Calculated properties

When boron nitride (P6₃/mmc, No. 194) (-1% biaxial strain in the (0001) plane) is calculated with r²SCAN+rVV10, the volume is 8.7 Å³ per atom. Experiment gives unstrained BN (P63/mmc) a volume of 9.04 Å³/atom (diffraction).

When silver indium ditelluride (I4̄2d, No. 122) is calculated with PET-MAD-S 1.6 (machine-learned potential), the formation energy is -0.38 eV per atom. Measurements on AgInTe2 (I-42d) find a formation enthalpy of -115.1 kJ/mol (powder, 298 K, solid-state EMF at 420-489 K).

When Pb₂SSe (P4/mmm, No. 123) (+1% uniaxial strain along [001]) is calculated with DFT (PBEsol), the mean transverse strain is -0.092 %.

When SnSSe (P-3m1) (+1.5% biaxial strain in the (0001) plane) is calculated with r²SCAN+rVV10, the electron effective mass is 0.33 electron masses.